DFT results

| compound | symmetry | system | theory | remark | result | measured |
|---|---|---|---|---|---|---|
| B2 TiRu | Pm-3m | (110) surface, 8.6 Å film | LDA | - | vacuum work function 4.80 eV | - |
| SrCdAs2O7 | P-1, No. 2 | - | PBEsol | - | formation energy from the elements -1.74 eV atom⁻¹ | - |
| CoPdTe4 | P2/m, No. 10 | neutral vacancy on the Pd sublattice, 24-atom cell | r²SCAN | - | density of states N(E) averaged over approximately EF ± 0.4 eV 0.453 states/eV per atom | - |
| W2AlN | P63/mmc, No. 194 | neutral antisite W on the Al sublattice, 32-atom cell | PBEsol | - | density of states N(E) averaged over approximately EF ± 0.4 eV 0.613 states/eV per atom | - |
| 3R-gallium selenide | - | 2D slab, 1 layer | vdW-DF | - | conduction band minimum below the vacuum level 3.77 eV | GaSe (phase not stated): electron affinity 3.35 eV |
| CaLi2 | I41/amd, No. 141 | - | LDA | - | theoretical bandgap energy 0.00 eV | - |
| Ta2VC3 | P-3m1, No. 164 | neutral interstitial H atom, 24-atom cell, from the pure elements | LDA | doubtful: it includes the strain energy of another functional's geometry | formation energy E_f 0.58 eV | - |
| Zr4CAs4 (100) | I4/mmm, No. 139 | 4.6 Å film | PBE | - | conduction band minimum below the vacuum level 3.79 eV | - |
| cuprostibite (dicopper antimonide) | - | substitutional Ge impurity at the Sb site, 1 in 8 | r²SCAN | - | density of states N(E) averaged over approximately EF ± 0.4 eV 0.287 states/eV per atom | - |
| Ba2CaB2O6 | C2/m, No. 12 | - | PBEsol | - | unit-cell parameter a 9.676 angstrom; cell length b 5.435 angstrom; cell length c 6.609 angstrom; calculated density 4.762 g/cm3; mean distance to the closest neighbouring atom 1.723 angstrom; conventional unit-cell parameter β 119.8 degrees | a = 9.636, b = 5.432, c = 6.635 Å (crystal structure determination by diffraction, on the paper's own axes) |
| FeMnSSe (11-20) | R3m, No. 160 | 5.2 Å film | PBEsol | - | surface energy γ 0.81 J/m² | - |
| TaTiHf4Nb2Si8 | Cmmm, No. 65 | - | PET-OMAD-S (machine-learned potential) | - | Debye characteristic temperature from elastic data 304.9 K | - |
| Ge4STe3 | Pm | - | r2SCAN+rVV10 | - | average volume per atom 26.1 A^3/atom | - |
| tungsten disulfide | P63/mmc, No. 194 | 2D slab, 3 layers | MS2 | - | hole effective mass (harmonic mean over directions) 0.687 m_0 | - |
| Sn2SSeTe2 | P3m1 | I substituting for Te (site 2 of 2), 1 in 8 | r2SCAN+rVV10 | doubtful: it includes the strain energy of another functional's geometry | ΔE_sub -0.81 eV | - |
| ScTi2TaO8 | I-4, No. 82 | - | PBE | doubtful | me* 1.30 m_0 | - |
| GdEuO2 (11-20) | R3m, No. 160 | 3.8 Å film | PBE | - | mean distance to the closest neighbouring atom 2.241 angstrom; height difference between the highest and lowest nuclei in the film 2.133 angstrom; min. internuclear distance 2.194 angstrom | - |
| GeSi3 (11-20) | P3m1, No. 156 | 3.9 Å film, hydrogen-capped | PBE | doubtful: it includes the strain energy of another functional's geometry | surface formation energy with respect to the bulk and H2 molecules 0.174 J/m² | - |
| PtS2 | P-3m1 | sheet, 4 layers | LDA | - | theoretical smallest valence-to-conduction band gap at the same k-point 0.929 eV | - |
| BiAs | - | (100) film, about 11 Å thick | PBEsol | - | density of states N(E) averaged over approximately EF ± 0.2 eV 0.149 states/eV per atom | - |
| corundum (aluminum oxide) | - | (0001) face, 8.7 Å film | PBEsol | - | E_vac − E_VBM 6.56 eV | - |
| YSc2N3 | P-3m1 | Ge substituting for N (next to 3 Sc and 3 Y), 1 in 12 | LDA | - | density of states N(E) averaged over approximately EF ± 0.4 eV 0.185 states/eV per atom | - |
| TaCu (11-20) | P-6m2, No. 187 | 5.6 Å film | PBE | - | vacuum work function 3.74 eV | - |
| IrPtPd2Si4 | Pm, No. 6 | neutral interstitial O atom, 32-atom cell | r²SCAN | - | largest atomic shift in the host crystal 0.517 angstrom | - |
| MgCu2-type ScNi2 | - | - | r²SCAN | - | unit-cell parameter a 6.857 angstrom | a = 6.906 Å (diffraction) |
| hexagonal Fe3Ge (0001) | - | 8.3 Å film | PBEsol | - | vacuum work function 4.77 eV | - |
| rock-salt niobium monocarbide | Fm-3m, No. 225 | substitutional O impurity at the C site, 1 in 16 | LDA | - | density of states N(E) averaged over approximately EF ± 0.4 eV 0.340 states/eV per atom | - |
| BiSb3Te6 | - | substitutional I impurity at the Te site (site 3 of 6) in a sheet, 1 in 18 | PBEsol | - | unit-cell parameter a 4.240 angstrom; cell length b 23.73 angstrom; height difference Δz between the highest and lowest atoms 3.907 angstrom; mean shortest interatomic distance from the doping site 3.269 angstrom; relative change in area per atom -0.662 % | - |
| Fe2CoPd (110) | P4/mmm, No. 123 | 7.6 Å film | PBE | doubtful: it includes the strain energy of another functional's geometry | surface energy γ 1.98 J/m² | - |
| MnFeB2 (010) | Pmc21, No. 26 | 12.1 Å film | PBE | doubtful: it includes the strain energy of another functional's geometry | surface energy γ 3.06 J/m² | - |
| CuAu-ordered AlGaN2 | P-4m2, No. 115 | - | PBE | - | maximum zone-centre phonon frequency ω_max of the modelled cell 687.9 1/cm; energy relative to the composition-weighted average of AlN and GaN in their F-43m forms 2.258 meV per atom | - |
| ScTaRuFe (110) | P4mm, No. 99 | 6.6 Å film | PBEsol | - | density of states N(E) averaged over approximately EF ± 0.2 eV 0.985 states/eV per atom; spin polarization around the Fermi energy -30.07 %; largest atomic spin magnetic moment 1.070 μ_B | - |